First-principles data

r²SCAN gives Ta4GaGe (P4/mcc) an elastic tensor component C11 of 336 GPa, an elastic tensor component C12 of 162 GPa, an elastic tensor component C13 of 140 GPa, an elastic tensor component C33 of 337 GPa, an elastic tensor component C44 of 148 GPa and an elastic tensor component C66 of 128 GPa.

r²SCAN predicts that Zr2TaNbGe2 (Immm) has an elastic tensor component C44 of 81.9 GPa, an elastic tensor component C55 of 82.9 GPa and an elastic tensor component C66 of 146 GPa.

r²SCAN gives La4O4S3 (Amm2) an elastic tensor component C11 of 142 GPa, an elastic tensor component C12 of 51.2 GPa, an elastic tensor component C13 of 53.0 GPa, an elastic tensor component C22 of 180 GPa, an elastic tensor component C23 of 61.1 GPa and an elastic tensor component C33 of 124 GPa.

r²SCAN gives Sc2AsTe (R-3m) an elastic tensor component C11 of 145 GPa, an elastic tensor component C12 of 39.5 GPa, an elastic tensor component C13 of 50.8 GPa, an elastic tensor component C33 of 133 GPa, an elastic tensor component C44 of 61.8 GPa and an elastic tensor component C14 of 16.5 GPa.

r2SCAN+rVV10 gives C26H28CoN4O12 (P-1) an elastic tensor component C24 of 8.4 GPa, an elastic tensor component C25 of -4.7 GPa, an elastic tensor component C26 of -0.7 GPa, an elastic tensor component C34 of 14.9 GPa, an elastic tensor component C35 of 4.5 GPa and an elastic tensor component C36 of -1.3 GPa.

r2SCAN+rVV10 predicts that PdAs2F8 (C2/m) has an elastic tensor component C46 of 0.1 GPa.

r²SCAN gives Sc2ZrZn2 (Cmcm) an elastic tensor component C44 of 20.8 GPa, an elastic tensor component C55 of 63.4 GPa and an elastic tensor component C66 of 64.1 GPa.

r²SCAN predicts that sapphire (Al2O3) has an elastic tensor component C11 of 500 GPa, an elastic tensor component C12 of 163 GPa, an elastic tensor component C13 of 120 GPa, an elastic tensor component C33 of 505 GPa, an elastic tensor component C44 of 150 GPa and an elastic tensor component C14 of 21.7 GPa. In the lab, Al2O3 (R-3c) shows a C11 of 495 GPa (sapphire, 293 K), a C12 of 163.6 GPa (single crystal, 300 K), a C13 of 116 GPa (trigonal (rhombohedral), single crystal), a C33 of 499 GPa (α (sapphire), single crystal) and a C44 of 146 GPa (sapphire (corundum), 298 K).